* Ga3AlAs2Bi2 (Pm), +2% biaxial strain in the (001) plane: PBE lattice constant a 7.601 Å, lattice constant b 4.387 Å, lattice constant c 7.453 Å, density 5.713 g/cm³, mean distance to the nearest neighbour 2.592 Å, shortest distance from Al to its first shell of neighbours 2.611 Å
* ScTaO4 (Pnc2), -1.6% uniaxial strain along [001]: r²SCAN volume 11.6 Å³ per atom
* Ge4SSeTe2 (C2/m): LDA shortest distance from Se to its first shell of neighbours 2.771 Å, longest distance from Se to its first shell of neighbours 2.775 Å
* HfZrSiGeO8 (I-4m2), +2.4% biaxial strain in the (001) plane: r²SCAN mean electron mass 2.30 electron masses
* Mn2ZrTiO6 (R3), -0.75% biaxial strain in the (0001) plane: SevenNet-0 (machine-learned potential) volume 11.9 Å³ per atom
* In2Ga2SSe3 (P3m1): r²SCAN hole mass (harmonic mean over directions) 0.261 m_e
* rock-salt AgF: PBE+D3(BJ) (remark: doubtful) density of states within about 0.2 eV of the Fermi level 0.169 states/eV per atom
* α-Zr: r²SCAN (remark: doubtful) mean Fermi velocity 3.410 10⁵ m/s
* AgP2BiSe6, sheet: revPBE+D3(BJ) (remark: doubtful) electron affinity 4.21 eV
* SiSbAsO₇ (P6₃, #173): PBE mean electron mass 0.50 electron masses
* SiSe₂ (I4̄2d, #122): LDA volume 24.2 Å³ per atom [experiment: SiSe2 (Ibam): volume = 28.28 Å³/atom (diffraction)]
* GaIr₂Sb (P6̄m2, #187): PBE bulk modulus 165 GPa